We ran GGA-PBEsol on monoclinic Al4Co4NbTaTi2 (Cm) ((001) plane strained biaxially by +1.5%) and found that its volume is 13.8 Å³/atom. When monoclinic In4O8Si (C2/m) (at 4 gigapascals) is calculated with PET-OMAD-S (machine-learned potential), the volume is 12.3 Å³/atom. When AgSbS2 (P4mm) is calculated with GGA-PBEsol, the volume is 21.1 Å³/atom. Experiment gives AgSbS2 (C2/c) a volume of 23.17 Å³/atom (diffraction). When tetragonal AgLa2Lu (I4/mmm) is calculated with MACE-MPA-0 (machine-learned potential), the volume is 30.2 Å³/atom. We ran r²SCAN on orthorhombic Ag9Au (Pmmm) and found that its volume is 17.3 Å³/atom. We ran GGA-PBEsol on tetragonal Al3Co2Pt (P4/mmm) and found that its volume is 12.4 Å³/atom. When orthorhombic Mo2NbSi2V3 (Pmm2) (uniaxial strain ∥ [010]: +0.5%) is calculated with MACE-MPA-0 (machine-learned potential), the volume is 14.4 Å³/atom. When orthorhombic PtRuV2 (Cmmm) is calculated with SevenNet-0 (machine-learned potential), the volume is 14.1 Å³/atom. When Mg4PtPd2Ag (R-3m) is calculated with GGA-PBEsol, the volume is 16.0 Å³/atom. We ran SG4 on AlB2-type NbB2 (P6/mmm) (+2.4% biaxial strain in the (10-10) plane) and found that its volume is 9.4 Å³/atom. We ran HSE06+D3 on trigonal Ga3In5SSe7 (P3m1) ((0001) plane strained biaxially by +0.8%) and found that its volume is 28.1 Å³/atom. When rhombohedral Co3CuNbTa (R3m) is calculated with GGA-PBEsol, the volume is 12.4 Å³/atom. We ran GGA-PBEsol on rhombohedral Co4Cu (R-3m) and found that its volume is 10.6 Å³/atom. We ran HSE on Co2B (I4/mcm) (-0.5% uniaxial strain along [110]) (remark: doubtful) and found that its volume is 8.7 Å³/atom. As measured, unstrained Co2B (I4/mcm) has a volume of 8.85 Å³/atom (diffraction). When cubic Li6LuSe8 (Fm-3m) is calculated with GGA-PBEsol, the volume is 28.5 Å³/atom. When MoPt2Se6 (C2/m) is calculated with rev-vdW-DF2, the volume is 21.2 Å³/atom. We ran GGA-PBEsol on cubic F6KNRb2 (Fm-3m) and found that its volume is 15.8 Å³/atom. When monoclinic Ag2HfS8Y2Zr (C2/m) is calculated with GGA-PBEsol, the volume is 22.6 Å³/atom. When trigonal Pt2S4Se2Sn (P3m1) ((0001) plane strained biaxially by +0.75%) is calculated with PET-MAD-S 1.6+D3(BJ) (machine-learned potential), the volume is 20.8 Å³/atom. We ran PET-OMat-S (machine-learned potential) on orthorhombic Mg4SSe2Te (C222) (uniaxial strain ∥ [001]: +0.8%) and found that its volume is 27.6 Å³/atom. When orthorhombic S2Sc2Se (Immm) is calculated with PET-MAD-S 1.6 (machine-learned potential), the volume is 22.9 Å³/atom. We ran GGA-PBEsol on orthorhombic Ba3Ge2O8Sr (Amm2) and found that its volume is 14.2 Å³/atom. When B2 RuTi (Pm-3m) is calculated with GGA-PBEsol, the volume is 14.1 Å³/atom. Measurements on it find a volume of 14.47 Å³/atom (diffraction). When tetragonal CaCrRh2 (P4/mmm) (at 6 gigapascals) is calculated with DFT-LDA (remark: doubtful), the volume is 14.5 Å³/atom.